{"formula": "hafnium zirconate (HfZrO4)", "sg": "Cmmm", "xc": "GW (G0W0@PBEsol)", "calculated lowest direct bandgap [eV]": 5.246}
{"formula": "silver subfluoride (Ag2F)", "sg": "P-3m1", "xc": "r²SCAN", "formation energy from the elements [eV atom⁻¹]": -0.85, "observed": "formation enthalpy = -211 kJ/mol (298.15 K)"}
{"formula": "iron platinum (FePt)", "sg": "Pm-3m", "xc": "PET-OMat-S (machine-learned potential)", "remark": "not the ground state", "cell volume per atom [Å³/atom]": 14.2, "observed": "FePt (P4/mmm): volume = 13.70 Å³/atom (diffraction)"}
{"formula": "WMoN2Br2", "sg": "P-6m2", "xc": "GGA-PBE", "cell volume per atom [Å³/atom]": 15.2}
{"formula": "BaCaMg4As4 (barium calcium magnesium arsenide)", "sg": "P2/m", "xc": "GGA-PBEsol", "unit cell dimension a [angstrom]": 7.378, "lattice parameter b [angstrom]": 4.404, "unit-cell parameter c [angstrom]": 7.629, "mass density [g/cm^3]": 3.847, "nearest-neighbor distance averaged over all atoms [angstrom]": 2.755, "lattice parameter β (conventional cell) [deg]": 90.27}
{"formula": "lanthanum yttriate (LaYO3)", "sg": "P3m1", "xc": "r²SCAN", "formation energy from the elements [eV atom⁻¹]": -3.79}
{"formula": "ScBAl2N4", "sg": "P-42m", "xc": "PET-OMAD-S+D3(BJ) (machine-learned potential)", "cell volume per atom [Å³/atom]": 9.9}
{"formula": "In2Al3P2As3", "sg": "R3m", "case": "at 4 GPa", "xc": "r²SCAN", "unit cell dimension a [angstrom]": 4.007, "unit-cell parameter c [angstrom]": 49.28, "mass density [g/cm^3]": 4.342, "nearest-neighbor distance averaged over all atoms [angstrom]": 2.423, "shortest As–neighbor distance in the first coordination shell [angstrom]": 2.400, "distance from As to its farthest first-shell neighbor [angstrom]": 2.595}
{"formula": "elemental manganese (Mn)", "sg": "Fm-3m", "xc": "r²SCAN", "electronic density of states near the Fermi level (within about 0.2 eV) [states/eV per atom]": 1.278, "average vF [10⁵ m/s]": 4.333, "G_Hill [GPa]": 138.8, "Hill-averaged Young's modulus [GPa]": 359.2, "elastic stiffness constant C11 [GPa]": 402.4, "elastic stiffness constant C12 [GPa]": 234.6, "observed": "Mn (I-43m): Young's modulus = 201.6 GPa (298 K); Mn (α, cubic, I-43m): shear modulus = 78 GPa"}
{"formula": "Sn2Ge2SeTe3", "sg": "Cm", "case": "+1.6% uniaxial strain along [001]", "xc": "GGA-PBE", "remark": "doubtful", "hole effective mass mh* harmonically averaged over directions [m_0]": 0.100}
{"formula": "intermetallic CsSn", "sg": "Cmcm", "case": "on the lattice of CsGe", "xc": "GGA-PBEsol", "nearest-neighbor distance averaged over all atoms [angstrom]": 3.201, "average of the 2 shortest interatomic distances from the Sn site [angstrom]": 2.767}
{"formula": "gallium mononitride (GaN)", "sg": "P63/mmc", "xc": "MACE-MPA-0 (machine-learned potential)", "cell volume per atom [Å³/atom]": 9.7, "observed": "GaN (P63mc): volume = 11.52 Å³/atom (diffraction)"}
{"formula": "Mg4ZnO5", "sg": "I4/m", "xc": "MACE-MPA-0 (machine-learned potential)", "frequency of the lowest Γ-point optical mode (negative values denote imaginary frequencies) [cm-1]": 179.3}
{"formula": "ScGaAlN3 (scandium gallium aluminum nitride)", "sg": "Cc", "xc": "vdW-DF2", "hole effective mass mh* harmonically averaged over directions [m_0]": 1.721}
{"formula": "SnSiO4", "sg": "P321", "xc": "HSE03", "calculated VBM–CBM gap [eV]": 3.83}
{"formula": "rock salt ytterbium(II) selenide", "case": "+3% biaxial strain in the (001) plane, other dimensions held", "xc": "HSE", "remark": "4f levels left out", "calculated lowest direct bandgap [eV]": 3.693}
{"formula": "GeSi2N4", "sg": "Pm", "case": "-3% uniaxial strain along [100]", "xc": "GGA-PBEsol", "calculated lowest direct bandgap [eV]": 3.767}
{"formula": "TaNb3V2N6", "sg": "P3m1", "case": "+1.5% biaxial strain in the (0001) plane, other dimensions held", "xc": "GGA-PBE", "electronic density of states near the Fermi level (within about 0.4 eV) [states/eV per atom]": 0.199, "ΔE vs. the undeformed cell [meV/atom]": 10.35, "⟨σ∥⟩ (tension positive) [GPa]": 10.72}
{"formula": "Ta4C3N", "sg": "Fmm2", "case": "+3.38% shear strain between [100] and [010]", "xc": "WC", "remark": "doubtful: it includes the strain energy of another functional's geometry", "ΔE vs. the undeformed cell [meV/atom]": 5.186}
{"formula": "spinel mercury thiochromite", "case": "-3% uniaxial strain along [001], other dimensions held", "xc": "DFT-LDA", "magnetic moment per atom [μB per atom]": 0.85, "observed": "unstrained HgCr2S4 (spinel, Fd-3m): saturation moment per atom = 0.757 μB (4 K)"}
{"formula": "KBeSb", "sg": "P63/mmc", "xc": "GGA-PBE", "hole effective mass mh* harmonically averaged over directions [m_0]": 0.283}
{"formula": "TiPt2NiSi4 (titanium platinum nickel silicide)", "sg": "Pm", "case": "-2% biaxial strain in the (010) plane", "xc": "GGA-PBEsol", "electronic density of states near the Fermi level (within about 0.2 eV) [states/eV per atom]": 0.552, "ΔE vs. the undeformed cell [meV/atom]": 6.858, "⟨σ∥⟩ (tension positive) [GPa]": -3.814}
{"formula": "Al2AsP", "sg": "P-4m2", "xc": "PBE+D3(BJ)", "cell volume per atom [Å³/atom]": 21.5}
{"formula": "FePd6Au", "sg": "P4/mmm", "xc": "GGA-PBEsol", "electronic density of states near the Fermi level (within about 0.2 eV) [states/eV per atom]": 1.000, "degree of spin polarisation around EF [%]": -27.71, "maximum atom-resolved spin moment [μ_B]": 3.357}
{"formula": "BaPbZr2O6 (barium lead zirconium oxide)", "sg": "Pmm2", "xc": "GGA-PBEsol", "calculated lowest direct bandgap [eV]": 3.382}
{"formula": "ZrNiGe2", "sg": "Pmn21", "xc": "GGA-PBE", "electronic density of states near the Fermi level (within about 0.2 eV) [states/eV per atom]": 0.435}
{"formula": "trigonal tellurium", "sg": "P3121", "case": "+1.2% uniaxial strain along [1-100]", "xc": "MACE-MPA-0+D3(BJ) (machine-learned potential)", "remark": "doubtful: it relaxed to a cell whose proportions differ from the given one's by over 8%; without LO-TO splitting", "highest Γ-point phonon frequency [cm-1]": 97, "observed": "unstrained Te (P3221): highest zone-centre phonon = 141 cm⁻¹ (Raman at room temperature)"}
{"formula": "HfZr5N6 (hafnium zirconium nitride)", "sg": "C2/m", "xc": "r²SCAN", "cell volume per atom [Å³/atom]": 12.0}
{"formula": "WVO4 (tungsten vanadium oxide)", "sg": "P2/m", "xc": "r²SCAN", "electronic density of states near the Fermi level (within about 0.4 eV) [states/eV per atom]": 0.350, "maximum atom-resolved spin moment [μ_B]": 1.745}
{"formula": "TaVN2", "sg": "Pmm2", "xc": "GGA-PBEsol", "frequency of the lowest Γ-point optical mode (negative values denote imaginary frequencies) [cm-1]": 244.0}
{"formula": "CsNaGe2Br6", "sg": "Pm", "xc": "PBE0@PBE", "calculated lowest direct bandgap [eV]": 4.690}
{"formula": "intermetallic InAlBi2", "sg": "Pmmm", "case": "+5.4% shear strain between [001] and [100]", "xc": "GGA-PBE", "nearest-neighbor distance averaged over all atoms [angstrom]": 3.087, "shortest In–neighbor distance in the first coordination shell [angstrom]": 3.087, "distance from In to its farthest first-shell neighbor [angstrom]": 3.390}